According to r2SCAN meta-GGA, hexagonal WRuB4 (P-6m2) has a volume of 9.2 Å3/atom.
According to r2SCAN+rVV10, trigonal Li2MgSe2 (P3m1) has a volume of 20.2 Å3/atom.
According to r2SCAN meta-GGA, rhombohedral Ba4PbBi2SbO12 (R-3) has a volume of 16.0 Å3/atom.
According to r2SCAN+U, hexagonal PbMnO3 (P63/mmc) has a volume of 12.0 Å3/atom.
At the r2SCAN meta-GGA level, orthorhombic InGa12AlN14 (Pmm2) shows a volume of 11.6 Å3/atom.
According to r2SCAN meta-GGA, SrPb2CdO6 (R3) has a volume of 14.9 Å3/atom.
According to r2SCAN meta-GGA, orthorhombic CaSiN2 (P212121) has a volume of 11.9 Å3/atom. In the lab, CaSiN2 (Pbca) shows a volume of 12.11 Å³/atom (150 K, diffraction).
According to r2SCAN meta-GGA, tetragonal PtSe (P42/m) has a volume of 19.9 Å3/atom.